Calculated properties

2H-CuInO2 (P63/mmc) by GGA-PBE → atomic volume 14.2 Å^3/atom; vs experimental value: CuInO2 (R-3m): volume = 13.60 Å³/atom (diffraction)
CSi3 (P-4m2) by Tersoff (force field) (remark: doubtful: it relaxed to a cell whose proportions differ from the given one's by over 8%) → atomic volume 14.2 Å^3/atom